PBEsol+D3 predicts that 3C-SiC (F-43m) (+1.5% biaxial strain in the (110) plane) has a mean atomic volume of 10.7 Å3/atom. In the lab, unstrained SiC (F-43m) shows a volume of 10.35 Å³/atom (diffraction).
r2SCAN gives TeSO4 (Ima2) a mean atomic volume of 15.1 Å3/atom.
PET-OMat-S (machine-learned potential) gives TiCo2Ge (I4/mmm) a mean atomic volume of 12.4 Å3/atom.
PBEsol gives alpha-Rb2Te (Pnma) a mean atomic volume of 44.7 Å3/atom.
optB88-vdW gives ilmenite-type LiNbO3 (R-3) ((11-20)-plane biaxial strain: +1%) a mean atomic volume of 11.5 Å3/atom. In the lab, unstrained LiNbO3 (R-3) shows a volume of 11.26 Å³/atom (diffraction).
revTPSS predicts that BaRuNiGe2 (I-4m2) has a mean atomic volume of 20.1 Å3/atom.
PBEsol predicts that Ga2SeI4 (I4/mmm) has a mean atomic volume of 34.3 Å3/atom.
WC gives wurtsalt ZnZrN2 (5 GPa) a mean atomic volume of 11.7 Å3/atom.
HSE06 gives Al4AsTe3 (I4/mmm) a mean atomic volume of 22.9 Å3/atom.
SevenNet-0 (machine-learned potential) predicts that HfGe5N8 (F-43m) has a mean atomic volume of 10.9 Å3/atom.
r2SCAN gives Cu2SiS3 (Imm2) a mean atomic volume of 17.4 Å3/atom.
SevenNet-0 (machine-learned potential) gives TiPtNiZn (I-4m2) (-1.5% uniaxial strain along [100]) a mean atomic volume of 14.0 Å3/atom.
SCAN+rVV10 predicts that Ba2H2AtCl (P4mm) has a mean atomic volume of 27.6 Å3/atom.
MS-PBEl predicts that MoV2 (I4_1/amd) has a mean atomic volume of 14.3 Å3/atom.
bond-order (force field) predicts that sphalerite-type CdTe (+1.6% strain applied along the [110] axis) has a mean atomic volume of 34.3 Å3/atom. Measurements on unstrained CdTe (F-43m) find a volume of 34.01 Å³/atom (diffraction).
PBEsol predicts that RbSrCO3F (P-6m2) has a mean atomic volume of 16.4 Å3/atom. In the lab, it shows a volume of 16.65 Å³/atom (293 K, diffraction).